First-principles data

| Compound | Space group | Method | Volume [Å³/atom] | experimental value |
|---|---|---|---|---|
| zirconium silicate | Pmn2_1 | rigid-ion Morse (force field) | 10.6 | ZrSiO4 (I41/amd): volume 10.86 Å³/atom (diffraction) |
| tetragonal perovskite lead titanate | - | PBE+U | 14.1 | volume 12.62 Å³/atom (298 K, diffraction) |